DFT results

Compound & Space group & Theory & Result & measured \\
\hline
GaSr$_3$HO$_4$ & I4/mcm & r²SCAN shifted to the HSE06 gap & refractive index in the long-wavelength limit 1.86; high-frequency relative permittivity 3.44; real part of the complex refractive index at 589 nm 1.89; birefringence Δn at long wavelengths 0.012; birefringence value (Δn) at λ = 589 nm 0.013; Abbe value 40 & - \\
C15H18O4S & P-1 & r²SCAN+rVV10 & C 2p electron count per atom (filled states) 2.8; band center ε_2p − E$_{VBM}$ of occupied C states -4.81 eV; H 1s electron count per atom (filled states) 0.7; band center ε_1s − E$_{VBM}$ of occupied H states -5.05 eV; O 2p electron count per atom (filled states) 4.5; band center ε_2p − E$_{VBM}$ of occupied O states -4.08 eV & - \\
Ge$_3$SiTe$_4$ & Pmn2$_1$ & r²SCAN+rVV10 & average atomic basin volume of germanium from Bader analysis 20.3 Å³; average atomic basin volume of silicon from Bader analysis 19.6 Å³; average atomic basin volume of tellurium from Bader analysis 32.2 Å³ & - \\
Mn$_2$Y$_2$O$_7$ & Fd$\bar{3}$m & HSE & computed smallest direct band-gap energy E$_g$,dir 2.64 eV & - \\
Au$_4$Sr & C2/m & r²SCAN & imaginary part of the dielectric constant due to interband transitions at 0.5 eV 27; imaginary part of the dielectric constant due to interband transitions at 0.75 eV 37; imaginary part of the dielectric constant due to interband transitions at 1 eV 19; imaginary part of the dielectric constant due to interband transitions at 1.25 eV 14; imaginary part of the dielectric constant due to interband transitions at 1.5 eV 19; imaginary part of the dielectric constant due to interband transitions at 2 eV 11 & - \\
Sc$_5$GeTe$_4$ & I4/m & r²SCAN & EFG V$_{zz}$ (Ge) 6.59 ×10²¹ V/m²; asymmetry parameter η of the Ge EFG tensor 0.00; Ge quadrupolar coupling magnitude 31.2 MHz; position of the highest-frequency peak in the germanium NQR spectrum 5.21 MHz; EFG V$_{zz}$ (Te) 3.38 ×10²¹ V/m²; asymmetry parameter η of the Te EFG tensor 0.10 & - \\
BiMnO$_5$P & P$\bar{1}$ & r²SCAN+U & V/N 13.2 Å3/atom & BiMnO5P (P21/c): volume 13.35 Å³/atom (diffraction) \\
Ag$_3$BaAs$_2$ & C2/m & r²SCAN & absorption cross section per unit volume of a small sphere in water from 400 to 700 nm 12 μm²/μm³; absorption cross section per unit volume of a small sphere in water from 700 to 1350 nm 4.8 μm²/μm³ & - \\
Bi$_3$In$_3$Ba & R$\bar{3}$ & r²SCAN+rVV10 & Ba 5p electron count per atom (filled states) 6.0; centre of gravity of the occupied Ba 5p states with respect to the Fermi energy -14.35 eV; In 5s electron count per atom (filled states) 1.4; centre of gravity of the occupied In 5s states with respect to the Fermi energy -5.07 eV; In 5p electron count per atom (filled states) 1.8; Bi 6s electron count per atom (filled states) 1.7 & - \\
Ba$_2$MnB$_2$O$_6$ & R$\bar{3}$m & r²SCAN+U & magnetization M 0.00 μB/atom & - \\
CaBaTe$_2$ & P6$_3$/mmc & HSE & computed energy band gap 2.03 eV & - \\
CrTl$_2$Cl$_5$ & P4/mmm & r²SCAN+U+rVV10 & effective electron mass in the c direction 0.31 m_e & - \\